Simulation summary

At the DFT (r2SCAN) level, SrIrSn [P4/nmm] shows an electronic DOS in a window of about ±0.2 eV centered on the Fermi energy of 0.507 states/eV per atom, a direction-averaged ωp of 3.155 eV, an in-plane Drude plasma frequency of 3.270 eV, a Drude plasma energy ħω_p along the c axis of 2.914 eV, a product of resistivity and electron mean free path, averaged over directions of 22.22 10⁻¹⁶ Ω m² and a bulk resistivity × MFP, basal plane of 20.29 10⁻¹⁶ Ω m².
According to DFT (PBEsol), ZrWCoSi₂ [I4̄m2] has a minimum optical phonon frequency ω_min at the Γ point (imaginary modes negative) of 101.3 cm-1.
According to DFT (r2SCAN), TiMnRhGe [F-43m] (-0.8% biaxial strain in the (001) plane) (remark: without LO-TO splitting) has a top zone-centre optical mode of 275 cm-1.
At the DFT (PBEsol) level, TaZr₂ [Cmmm] (on the lattice of TaNb2) shows an electronic DOS in a window of about ±0.2 eV centered on the Fermi energy of 1.487 states/eV per atom, a direction-averaged ωp of 7.116 eV and a product of resistivity and electron mean free path, averaged over directions of 4.964 10⁻¹⁶ Ω m².
According to PBE0+SOC, RbIn₄I₅ [I4/m] (+2.25% biaxial strain in the (001) plane) has a volume of 46.8 A^3/atom.
At the DFT (r2SCAN) level, MgHgTe2 [Pmn21] shows a harmonic mean of the directional hole effective masses of 0.431 m_e.
At the DFT (r2SCAN) level, MgAl₂O₄ spinel [Fd3̄m] (-3% uniaxial strain along [111]) shows a lattice constant a of 8.032 angstrom, a crystallographic density Dx of 3.650 g cm⁻³, an average nearest-neighbor distance of 1.902 angstrom, a shortest bond length from Mg to its first coordination sphere of 1.904 angstrom, a maximum first-shell bond length around magnesium of 1.932 angstrom and a mean lateral strain ε_lat of 0.625 %. When unstrained MgAl2O4 (face-centred cubic, Fd-3m) is measured, a = 8.083 Å. When unstrained MgAl2O4 (spinel, Fd-3m) is measured, the density is 3.58 g/cm³.
At the hybrid DFT (HSE06) level, GaAl₂N₃ [P4/nmm] (at 5 GPa) shows a theoretical band gap of 3.94 eV. Experiment gives GaAl2N3 (alloy, P63mc) a band gap of 4.87 eV (film, optical transmittance and reflectance).
At the DFT (PBEsol) level, Li₂Sn₂BrCl₅ [P1] shows a minimum optical phonon frequency ω_min at the Γ point (imaginary modes negative) of 49.54 cm-1, a mean high-frequency relative permittivity of 4.228 and a long-wavelength index of refraction (isotropic average) of 2.056.
At the DFT (PBEsol) level, MgPt₂In [Cmcm] shows an electronic DOS in a window of about ±0.2 eV centered on the Fermi energy of 0.252 states/eV per atom, an isotropic shear modulus μ (Hill approximation) of 51.66 GPa, an isotropic Young's modulus in the Voigt–Reuss–Hill (VRH) scheme of 139.3 GPa, a νH of 0.348, a polycrystalline P-wave velocity of 4.066 km s⁻¹ and an isotropic aggregate VS of 1.963 km s⁻¹.
According to DFT (r2SCAN), MgZn₅S₂Te₄ [P3m1] has an electron effective mass of 0.18 m_e.
At the rVV10 level, Y₂ZrN₂ [R3̄m] shows a volume of 17.3 A^3/atom.
According to hybrid DFT (HSE06), CoCr₂SnO₆ [R3] has a theoretical band gap of 3.88 eV.
At the Hartree-Fock level, NaPt2Se3 [R-3m] (remark: doubtful: it relaxed to a cell whose proportions differ from the given one's by over 8%) shows a minimum optical phonon frequency ω_min at the Γ point (imaginary modes negative) of 21.51 cm-1.
At the HISS level, Ba₂TeH₂ [P3̄m1] (at 8 GPa) shows a theoretical minimum direct band gap of 2.721 eV.
According to PET-MAD-S 1.6 (machine-learned potential), SrCa₂SSe₂ [Immm] (remark: without LO-TO splitting) has a top zone-centre optical mode of 221 cm-1.
According to DFT (r2SCAN), CaIrGaZn [R3m] has a phonon-limited basal-plane resistivity at 300 K of 21.18 uOhm cm, a c-axis ρe-ph at 300 K of 171.5 uOhm cm, an electron-phonon coupling strength λ of 0.578 and an electron MFP at 300 K of 5.208 nm.
According to HSE06+BSE, tetragonal SrHfO3 [I4/mcm] (+1% biaxial strain in the (001) plane) has a binding energy of the lowest Q = 0 exciton of 0.557 eV and a BSE refractive index at 589 nm of 2.125.
At the r²SCAN+D3(BJ)-ATM level, KNa₂ZnH₅ [Immm] (-1.5% biaxial strain in the (001) plane, other dimensions held) shows a static dielectric constant κ of 11.9.
At the DFT (PBEsol) level, Ta₈Ga [I4/mmm] (remark: without LO-TO splitting) shows a top zone-centre optical mode of 187 cm-1.
At the DFT (r2SCAN) level, HfO₂ [Pca2₁] (-1.5% uniaxial strain along [001]) shows a lattice constant a of 5.237 angstrom, a b of 5.027 angstrom, a lattice constant c of 4.962 angstrom, a crystallographic density Dx of 10.70 g cm⁻³, an average nearest-neighbor distance of 2.051 angstrom and a shortest bond length from O to its first coordination sphere of 2.025 angstrom. Experiment gives unstrained HfO2 (phase not stated) a density of 10.2 g/cm³.
According to DFT (r2SCAN), MgZrRuAu [P4mm] has a volume of 17.6 A^3/atom.
According to SevenNet-l3i5 (machine-learned potential), BaPdAlSi₂ [I4mm] (remark: without LO-TO splitting) has a top zone-centre optical mode of 302 cm-1.
At the DFT (r2SCAN) level, Au₄Cd₂Sn₃BiSb₂ [I4̄2m] (remark: without LO-TO splitting) shows a top zone-centre optical mode of 138 cm-1.
At the DFT (PBEsol) level, MgZn₃Se₂Te₂ [P3m1] shows a harmonic mean of the directional hole effective masses of 0.268 m_e, an isotropic shear modulus μ (Hill approximation) of 20.31 GPa, an isotropic Young's modulus in the Voigt–Reuss–Hill (VRH) scheme of 53.75 GPa, an elastic stiffness constant C11 of 78.44 GPa and an elastic stiffness constant C12 of 37.36 GPa.
At the DFT (PBEsol) level, BeCdZn₂Te₄ [R3m] shows a volume of 27.9 A^3/atom.
At the DFT (PBEsol) level, Zn2SiO4 [Imma] shows a volume of 9.8 A^3/atom. Measurements on Zn2SiO4 (R-3) find a volume of 12.42 Å³/atom (diffraction).
At the DFT (r2SCAN) level, chalcopyrite MgSiP₂ (at 1 GPa) shows a relative volume change of -1.228 %.
According to hybrid DFT (HSE06), Cd2Mg3ZnSe6 [P1] has a theoretical band gap of 2.55 eV.
According to BEEF-vdW, NaLi5Cl3Br3 [P1] (remark: doubtful) has a harmonic mean of the directional hole effective masses of 1.922 m_e.
At the HISS level, Sn5Ge2Si3 [Imm2] (remark: doubtful) shows a theoretical band gap of 0.23 eV.
At the B1WC level, YOF [Pnma] shows a theoretical band gap of 7.12 eV. Experimentally, YOF (R-3m) has a band gap of 7.2 eV (powder).